PET-OMat-S (machine-learned potential) predicts that Ca2ReRh3 (R-3m) has a cell volume per atom of 18.3 A^3/atom. DFT-PBEsol gives HgPbSe (P3m1) a crystal density of 9.513 g/cm3, an average nearest-neighbor distance of 2.964 angstrom, a length of lattice vector c of 5.307 angstrom and an average distance from the Pb site to its 6 nearest neighbors of 3.050 angstrom. DFT-r2SCAN gives fcc iridium (Fm-3m) ((110)-plane biaxial strain: +3%) a theoretical band gap of 0.00 eV. As measured, unstrained Ir (Fm-3m) has a band gap of 0 eV (a metal, no gap). rev-vdW-DF2 predicts that TiMo2S2Se4 (P3m1) ([1-100] axis strained uniaxially by -3%) has a cell volume per atom of 20.1 A^3/atom. optB86b-vdW+U+SOC predicts that ScZrBi (P4/nmm) has a theoretical band gap of 0.00 eV. rev-vdW-DF2 predicts that Ge4SiC3 (Pmm2) (8 GPa) has a cell volume per atom of 14.5 A^3/atom. N12 predicts that Cu2CrGaO4 (P-3m1) (uud state) has a magnetic moment per atom of 0.12 μB/atom. DFT-PBEsol gives Co3B2 (Imma) a DOS near E_F (about ±0.2 eV) of 0.760 states/eV per atom, a spin polarization near the Fermi level of -0.69 % and a max. atomic spin moment m_s of 0.179 μ_B. DFT-PBEsol gives Fe6CSi2 (P-62m) (no spin) a DOS near E_F (about ±0.2 eV) of 1.501 states/eV per atom and an energy difference E − E(FM start) of 91.89 meV per Fe atom. DFT-PBEsol predicts that RbNa2Bi (Pmmn) has a unit cell dimension a of 5.466 angstrom, a length of lattice vector b of 7.240 angstrom, a length of lattice vector c of 7.552 angstrom, a crystal density of 3.783 g/cm3 and an average nearest-neighbor distance of 3.385 angstrom. DFT-PBEsol predicts that Ni4Au2Ag3 (C2/m) (remark: without LO-TO splitting) has a highest optical phonon frequency at Γ of 228 cm^-1. DFT-PBEsol predicts that Y2Cu2O5 (P4_2/m) has a lowest optical phonon frequency at Γ (imaginary shown as negative) of 103.3 cm^-1. PET-MAD-S 1.6+D3(BJ) (machine-learned potential) predicts that Cu2HgSiS4 (I-42m) (2 GPa) has a cell volume per atom of 18.4 A^3/atom. rVV10 predicts that C14H16Cl2N2O6 (P-1) (remark: doubtful) has a directionally averaged hole effective mass (harmonic mean) of 4.399 mₑ. DFT-HSE06 predicts that SrTaSb2 (R-3m) has a DOS near E_F (about ±0.2 eV) of 0.513 states/eV per atom. DFT-PBEsol gives MgCd4Zn2Te7 (Imm2) ([100] axis strained uniaxially by -2%) a cell volume per atom of 32.0 A^3/atom.